Within MACE-MPA-0 (machine-learned potential), Bi2 Fe1 O6 Ru1 (space group #146) (superlattice period 2 + 2) is found to have a mean atomic volume of 13 A^3/atom. Cu2 Ga1 In1 O4 (space group #164) (superlattice period 1 + 1) was studied in DFT (LDA), where its mean atomic volume equals 12 A^3/atom. Within optB88-vdW, Mo1 Nb1 Se4 (space group #8) is found to have a mean atomic volume of 22 A^3/atom. Within MACE-MPA-0 (machine-learned potential), Nb1 Ru2 Ti1 (space group #123) is found to have a mean atomic volume of 15 A^3/atom. Sr2MnWO6 (space group Fm-3m) was studied in PET-OMat-S+D3(BJ) (machine-learned potential), where its mean atomic volume equals 13 A^3/atom. Measurements on Sr2MnWO6 (P21/c) find a volume of 12.92 Å³/atom (diffraction). Within DFT-PBE, Ge1 S1 Se1 Sn1 (space group #6) (superlattice period 3 + 3) is found to have a mean atomic volume of 25 A^3/atom. Al3 As2 Ga3 P2 Sb2 (space group #6) (superlattice period 1 + 1) was studied in DFT-PBEsol, where its mean atomic volume equals 24 A^3/atom. Br1 I1 In2 (space group #12) (superlattice period 2 + 2) was studied in DFT-PBEsol, where its mean atomic volume equals 33 A^3/atom. ScGaAlN3 (space group I4mm) was studied in DFT-PBEsol, where its mean atomic volume equals 10 A^3/atom. Within DFT-PBEsol, Pb4GeCSn2 (space group P-4m2) (2 + 2 superlattice) is found to have a mean atomic volume of 31 A^3/atom. Cd4 Cs1 K3 Sb4 (space group #10) was studied in DFT-PBE (remark: doubtful), where its mean atomic volume equals 38 A^3/atom. Within WC, C1 Hf1 N1 Zr1 (space group #12) (superlattice period 1 + 1) is found to have a mean atomic volume of 12 A^3/atom. Within DFT-PBEsol, Hf1 N4 Pb2 Ti1 (space group #8) (superlattice period 1 + 1) is found to have a mean atomic volume of 17 A^3/atom. Ge1 Pb1 S2 Se2 Sn2 (space group #123) (superlattice period 3 + 3) was studied in DFT-PBE, where its mean atomic volume equals 26 A^3/atom. Ag1 Sn1 (space group #166) was studied in PET-OMat-S (machine-learned potential), where its mean atomic volume equals 23 A^3/atom. Within DFT (LDA), C1 Ti1 W1 (space group #156) is found to have a mean atomic volume of 12 A^3/atom. NaLiMgGeO4 (space group C2/m) (2 + 2 superlattice) was studied in SevenNet-0 (machine-learned potential), where its mean atomic volume equals 10 A^3/atom. Al1 B2 In1 Sb4 (space group #115) (superlattice period 2 + 2) was studied in PBE+D3(BJ), where its mean atomic volume equals 25 A^3/atom. Within Stillinger-Weber (force field), CdHgSTe (space group R3m) is found to have a mean atomic volume of 29 A^3/atom. Within MACE-MPA-0 (machine-learned potential), HfTaNb2C4 (space group P-6m2) (2 + 2 superlattice) is found to have a mean atomic volume of 13 A^3/atom. B4 Co1 Fe2 Mn1 (space group #6) (superlattice period 2 + 2) was studied in DFT-PBE, where its mean atomic volume equals 8 A^3/atom. Al3Ga3As2Sb4 (space group Pm) (1 + 1 superlattice) was studied in PBE+D3, where its mean atomic volume equals 28 A^3/atom. hexagonal close-packed Ru was studied in DFT-PBEsol, where its mean atomic volume equals 13 A^3/atom. In the lab, it shows a volume of 13.55 Å³/atom (diffraction). MAX-phase V₂GaN was studied in DFT-PBE, where its mean atomic volume equals 12 A^3/atom. Within RPBE, rutile TiO2 (space group P42/mnm) is found to have a mean atomic volume of 11 A^3/atom. In the lab, it shows a volume of 10.40 Å³/atom (diffraction). Within GFN1-xTB (tight binding), In2Al4As4BiP (space group P3m1) (1 + 1 superlattice) is found to have a mean atomic volume of 25 A^3/atom. Within DFT-PBEsol, Ba1 Hf1 O6 Sr1 Zr1 (space group #123) (superlattice period 2 + 2) is found to have a mean atomic volume of 14 A^3/atom. Within DFT-r2SCAN, Ag1 Au1 Cu1 In1 (space group #25) (superlattice period 1 + 1) is found to have a mean atomic volume of 17 A^3/atom. Within MACE-MPA-0 (machine-learned potential), HfTiC2 (space group P-6m2) (remark: doubtful: it relaxed to a cell whose proportions differ from the given one's by over 8%) is found to have a mean atomic volume of 12 A^3/atom. Ba1 Bi1 Cd1 F1 (space group #129) was studied in PET-MAD-S 1.6 (machine-learned potential), where its mean atomic volume equals 27 A^3/atom. Within PET-OMAD-S (machine-learned potential), Mg3Sb2As4 (space group P-43m) is found to have a mean atomic volume of 28 A^3/atom. Within PET-MAD-S 1.6 (machine-learned potential), F1 Si2 Y3 (space group #115) is found to have a mean atomic volume of 24 A^3/atom.